When MgCd₂SnO₄ (P3m1, #156) is calculated with r2SCAN, the electronic DOS in a window of about ±0.2 eV centered on the Fermi energy is 0.064 states/eV per atom. When WRe₃Se₂Te₆ (P3m1, #156) is calculated with rev-vdW-DF2, the computed E_g is 0.0 eV. When Na₂TaNbO₆ (P4/mmm, #123) is calculated with LDA, the formation energy per atom is -3.0 eV/atom. When alpha-silver aluminate (-1.2% [0001] uniaxial strain) is calculated with HSE06@PBE, the computed direct band gap is 4.130 eV. When lithium beryllium silicate (Li₂BeSiO₄) (Pc, #7) (+2.25% uniaxial deformation along [010], cell otherwise fixed) is calculated with HSE06@PBE, the computed direct band gap is 8.015 eV. We ran PBE on CoCu3 (R-3m) and found that its formation energy per atom is 0.1 eV/atom. We ran PBEsol on Hf3Ti2CrN6 (Pm) and found that its formation energy per atom is -1.7 eV/atom. When InGaO₃ (Cm, #8) (sheared by +2.25% between the [010] and [100] axes) is calculated with SevenNet-l3i5+D3(BJ) (machine-learned potential), the E_strain is 0.626 meV per atom and the shear stress is 0.749 GPa. When a sheet of Zr₂MoTiSe₈ is calculated with HSE06, the magnetization M is 0.0 Bohr magnetons per atom. We ran PBEsol+D3(BJ) on InAu3Se2 (Pmma) (remark: doubtful: it includes the strain energy of another functional's geometry) and found that its formation energy per atom is 0.2 eV/atom. When NaAs (P4/mmm) is calculated with SCAN, the formation energy per atom is -0.3 eV/atom. Measurements on NaAs (P212121) find a formation enthalpy of -96.2 kJ/mol, or -0.499 eV/atom (single crystal, 298.15 K). We ran PET-OMat-S (machine-learned potential) on Ga₄PAs₂Sb (Pmm2, #25) and found that its formation energy per atom is -0.3 eV/atom. We ran PBE+D3(BJ) on Al₂SeS (P6̄m2, #187) and found that its volume is 23 Å³/atom. When Na₄PtO₄ (I4/m, #87) is calculated with PBE, the bulk modulus K is 44 GPa. When a sheet of Mo₂S₃Se is calculated with LDA+SOC (remark: doubtful), the ionization energy is 5.7 eV. We ran PBEsol on scandium fluoride (ScF₃) (P3̄m1, #164) and found that its static ε_r is 19. When Ge5Si7 (P3m1) is calculated with TPSS (remark: doubtful: it includes the strain energy of another functional's geometry), the formation energy per atom is 0.0 eV/atom. When Au₂Ag₃Pd₃In₂ (Pm, #6) (Pm-type order, 67% pairs of dissimilar atoms) is calculated with PBE, the electronic DOS in a window of about ±0.2 eV centered on the Fermi energy is 0.305 states/eV per atom. When Heusler AuAgZn₂ is calculated with PBEsol, the lattice constant a is 6.241 Å, the mass per unit volume is 11.90 g/cm3 and the average nearest-neighbor distance is 2.703 Å. When it is measured, a = 6.296 Å (L2_1 Cu2MnAl type, slow cooled to room temperature). We ran PBE on Hf₃Ru₂N₅ (Immm, #71) and found that its mass per unit volume is 12.05 g/cm3, its average nearest-neighbor distance is 2.179 Å, its lattice constant a is 3.198 Å, its lattice parameter b is 4.430 Å, its c-axis lattice parameter is 15.71 Å and its mean distance d_avg of the 6 nearest atoms from the Ru site is 2.258 Å. We ran PET-OMat-S (machine-learned potential) on Co₂PtSi₆ (P3̄m1, #164) and found that its lowest optical phonon frequency at Γ (imaginary shown as negative) is 71.27 cm^-1. We ran GW (G₀W₀@PBE) on antifluorite Rb2Se (Fm-3m) and found that its computed direct band gap is 3.779 eV. We ran PBEsol on Ca3SiO (Imma) (-2% biaxial strain in the (001) plane) and found that its computed E_g is 0.0 eV. Measurements on unstrained Ca3SiO (Imma) find a band gap of 0.87 eV (powder, diffuse reflectance). We ran r2SCAN on a sheet of NbWS₂Te₂ and found that its lattice constant a is 3.464 Å, its lattice parameter b is 6.008 Å, its average nearest-neighbor distance is 2.529 Å, its distance between the outermost atomic planes is 3.359 Å, its d_min(Nb–first shell) is 2.440 Å and its d_max from Nb to its first coordination shell is 2.801 Å.